{"compound": "1T-SnSSe", "method": "LDA", "volume [Å³ per atom]": 23.1}
{"compound": "monoclinic indium(II) selenide", "space_group": "C2/m", "method": "PET-OMAD-S+D3(BJ) (machine-learned potential)", "remark": "doubtful: it relaxed to a cell whose proportions differ from the given one's by over 8%", "volume [Å³ per atom]": 23.8}
{"compound": "EuAu₅ intermetallic", "space_group": "P6/mmm", "method": "PBEsol", "volume [Å³ per atom]": 20.3, "expt.": "volume 20.53 Å³/atom (diffraction)"}
{"compound": "CsKCd2Cl6", "space_group": "Fm-3m", "method": "PBEsol", "volume [Å³ per atom]": 27.9}